DFT results

MnSiO3 (P21/c) | PBE0 | volume per atom: 11.7 Å^3/atom; vs lab value: volume 11.39 Å³/atom (diffraction)
Hg2SO4 (mercury(I) sulfate) (P2/c) | DFT (PBEsol) | volume per atom: 17.0 Å^3/atom; vs lab value: volume 16.61 Å³/atom (diffraction)